{"formula": "D022 VPt3", "experiment": "saturation moment per atom = 0.025 μB (4.2 K, high-field magnetization to 150 kOe)", "xc": "PBEsol", "total magnetic moment per atom [μB/atom]": 0.1}
{"formula": "MgCe2Cu2", "sg": "#127", "xc": "PBEsol", "total magnetic moment per atom [μB/atom]": 0.1}
{"formula": "SrRh2Zn2", "sg": "I4/mmm", "xc": "PBEsol", "DOS within ~0.2 eV of E_F [states/eV per atom]": 0.419, "G_H [GPa]": 31.88, "aggregate Young's modulus Y (VRH) [GPa]": 86.49, "C11 [GPa]": 153.7, "C12 [GPa]": 45.37, "C13 [GPa]": 94.00}
{"formula": "MgGaAlS3Te", "sg": "P1", "xc": "HSE06", "ρ [g/cm^3]": 3.310, "average nearest-neighbor distance [Å]": 2.342, "lattice constant a [Å]": 5.618, "b-axis length [Å]": 5.843, "c [Å]": 6.464, "mean interatomic distance between sulfur and its 3 nearest neighbouring atoms [Å]": 2.346}
{"formula": "Mg3Y2", "sg": "#123", "case": "neutral missing Mg atom (site 4 of 4), 40-atom cell", "xc": "HISS", "DOS within ~0.4 eV of E_F [states/eV per atom]": 0.659}
{"formula": "YScAsSe", "sg": "#160", "case": "neutral missing As atom, 28-atom cell, from the pure elements", "xc": "mBEEF", "remark": "doubtful: it includes the strain energy of another functional's geometry", "formation enthalpy [eV]": 3.8}
{"formula": "MnCo2Al3", "sg": "#123", "xc": "PBEsol", "lattice constant a [Å]": 2.817, "c [Å]": 8.807}
{"formula": "MgCdSe2(11-20) surface", "sg": "#166", "case": "7.9 Å film", "xc": "PBEsol", "theoretical band gap [eV]": 0.6}
{"formula": "VRh2Ga", "sg": "I4/mmm", "case": "Fe substituting for Rh, 1 in 16", "xc": "MACE-MPA-0 (machine-learned potential)", "substitutional energy [eV]": 0.9}
{"formula": "Y2Sc5InN8", "sg": "#123", "case": "neutral antisite In on the Sc sublattice (site 2 of 2), 32-atom cell", "xc": "r2SCAN", "average outward displacement of the defect's nearest neighbors [Å]": 0.060, "maximum host-atom displacement [Å]": 0.070}
{"formula": "Sr2O5I(001) surface", "sg": "#5", "case": "11.3 Å film", "xc": "PBEsol", "surface energy per unit area [J m⁻²]": 0.5}
{"formula": "Cs2KRhCl6(110) surface", "sg": "#225", "case": "11.2 Å film", "xc": "r²SCAN+SOC", "remark": "doubtful: it includes the strain energy of another functional's geometry", "surface energy per unit area [J m⁻²]": 0.2}